DFT results

LaNiSiN (P4/nmm, no. 129) was studied in PBEsol, where its ΔH_f equals -1.19 eV per atom.

Zr₄CO₃ (P2/m, no. 10) (lattice parameters set to Zr₄CN₃ values) was studied in PBEsol, where its calculated band-gap energy equals 0.00 eV.

Within PBEsol, CuAgIn₂Se₂Te₂ (P1, no. 1) is found to have a compression modulus of 52 GPa.

Within HISS, Cu₂CdSiSeSTe₂ (P1, no. 1) is found to have a CBM effective mass of 0.17 m_e.

Within r2SCAN+SOC, TiRuCN (R3̄m, no. 166) is found to have a volume per atom of 10.1 Å³ per atom.

Within LDA, Cd3ZnO4 (P-43m) (remark: without LO-TO splitting) is found to have a highest Γ-point phonon frequency of 517 cm-1.

AuAlSe₂ (I4̄2d, no. 122) was studied in evGW0@r2SCAN, where its calculated minimum direct band gap equals 1.199 eV.

Within HSE06, BaZnSnSi2 (I-4m2) is found to have a mean density of states in a window of roughly ±0.2 eV centred on E_F of 0.301 states/eV per atom.

Within r2SCAN+SOC, MoCuZn2 (P4/mmm) is found to have a volume per atom of 13.5 Å³ per atom.

GaBiO4 (Cmmm) (+4.5% shear strain between [100] and [001]) was studied in HSE06, where its calculated minimum direct band gap equals 1.106 eV, its energy relative to the unstrained structure equals 4.983 meV/atom and its τ equals 3.053 GPa.

Within rVV10, Ag₂TeCl₆ (R3̄, no. 148) is found to have a calculated minimum direct band gap of 2.255 eV.

NbS₂ (R3̄m, no. 166) was studied in rVV10 (remark: without LO-TO splitting), where its highest Γ-point phonon frequency equals 376 cm-1. Experiment gives NbS2 (3-layer polytype, R3m) a highest zone-centre phonon of 450 cm⁻¹ (Raman spectroscopy).